DFT results

r²SCAN and r²SCAN+rVV10 predicts that K2P3 (space group Fddd) has a static dielectric constant κ of 7.4.
r²SCAN+rVV10 and HSE06 gives CsMnP (space group P4/nmm) a static dielectric constant κ of 10.3.
r²SCAN+U and HSE06 predicts that CoTeO3 (cobalt tellurite) (space group Pnma) has a static dielectric constant κ of 16.2.
r²SCAN predicts that Ru2As3P (space group Pm) has a static dielectric constant κ of 31.1.
r²SCAN predicts that CaAl2P2 (space group P6_3/mmc) has a static dielectric constant κ of 13.9.
r²SCAN predicts that orthopyroxene magnesium metagermanate has a static dielectric constant κ of 7.8. Experimentally, it has a static permittivity of 6.8 (polycrystal, microwave dielectric measurement).
r²SCAN+U and HSE06 gives BiCr2SbO8 (space group Cmmm) a static dielectric constant κ of 11.9.
r²SCAN+U and HSE06 gives MnTa2O6 (space group P42/mnm) a static dielectric constant κ of 35.0. In experiments on MnTa2O6 (Pbcn), the static permittivity is 20.3 (ceramic, at microwave frequencies).
r²SCAN and r²SCAN+rVV10 predicts that αII-vanadium oxyphosphate has a static dielectric constant κ of 12.2.
r²SCAN+rVV10 and HSE06 gives RbMnAs (space group P4/nmm) a static dielectric constant κ of 9.6.
r²SCAN predicts that Zr3TiO8 (space group I-42m) has a static dielectric constant κ of 38.4.
r²SCAN and r²SCAN+rVV10 gives SO3 (sulfuric anhydride) (space group P2_1/c) a static dielectric constant κ of 5.2. Experiment gives SO3 (phase not stated) a static permittivity of 3.64 (292 K, at 357 MHz).